Calculated properties

Ba2Ti5O9 (Pmm2); DFT-HSE06; calculated lowest direct bandgap: 0.63 eV
cubic Be3Mn4Si3O12Se (P-43n); DFT-HSE06; calculated lowest direct bandgap: 4.57 eV
rhombohedral Na3MnIn3Cl8 (R-3m); r²SCAN+U+rVV10; calculated lowest direct bandgap: 2.60 eV
cubic Ag8Se6S (Pm-3); DFT-HSE06; calculated lowest direct bandgap: 0.80 eV; calculated electronic band gap E_g with SOC included: 0.80 eV; calculated lowest direct bandgap including spin-orbit interaction: 0.80 eV
monoclinic Y2TiVO6 (P21/c); r²SCAN+U; calculated lowest direct bandgap: 0.94 eV
trigonal TlAgTcCl6 (P-31c); DFT-HSE06; calculated lowest direct bandgap: 2.34 eV
triclinic C14H22Cl4N4 (P-1); DFT-HSE06; calculated lowest direct bandgap: 4.06 eV; calculated electronic band gap E_g with SOC included: 4.02 eV
SiO2 (C2/m); DFT-HSE06; calculated lowest direct bandgap: 7.58 eV; calculated electronic band gap E_g with SOC included: 7.52 eV [experimental value: SiO2 (P42/mnm): optical gap 8.75 eV (single crystal, 290 K, optical absorption threshold); SiO2 (hexagonal, P3121): band gap 8.9 eV (direct)]